Calculated properties

formula	space group	system	theory	remark	cell volume per atom [Å^3/atom]	expt.
Ag2Ga2GeO6	C2/m	-	HSE06	-	12.7	-
Ti4InGa	C2/m	-	PBEsol	-	16.8	-
In2AlGaAs2Sb2	Pm	+3% biaxial strain in the (001) plane	r²SCAN	-	29.9	-
tetragonal In2ScLuN4	I4/mmm	at 8 GPa	r2SCAN+D3(BJ)-ATM+SOC	-	12.0	-
trigonal In2Hf4CO	P-3m1	-	r2SCAN+SOC	-	17.1	-
triclinic AlPS3Se	P1	-0.8% isotropic strain within the (001) plane	PBEsol	-	22.7	-
Zr3In3Al2	P-62m	-	SevenNet-l3i5 (machine-learned potential)	doubtful: it relaxed to a cell whose proportions differ from the given one's by over 8%	21.1	-
D019 Co3Mo	-	-	r²SCAN	-	11.3	volume 11.69 Å³/atom (diffraction)
rhombohedral Zr3S5Se	R3	-	rVV10	-	23.6	-
cubic GaIn3Au4Hf4	P-43m	-	HSE06	-	21.7	-
orthorhombic MgSiAsP	I212121	-	PBEsol	-	22.0	-
tetragonal Tl2PBi	I-42d	-	HSEsol	-	32.1	-
tetragonal ZnPbSe2	I-42d	-	PET-OMAD-S (machine-learned potential)	doubtful: it relaxed to a cell whose proportions differ from the given one's by over 8%	26.5	-
Hg4SSeTe2	I-42m	+1.2% uniaxial strain along [110]	PBEsol0+SOC	-	29.9	-
monoclinic Si3CO8	C2	-	PBEsol	-	14.1	-
rhombohedral AgBa2N	R3m	-	PET-MAD-S 1.6+D3(BJ) (machine-learned potential)	-	28.2	-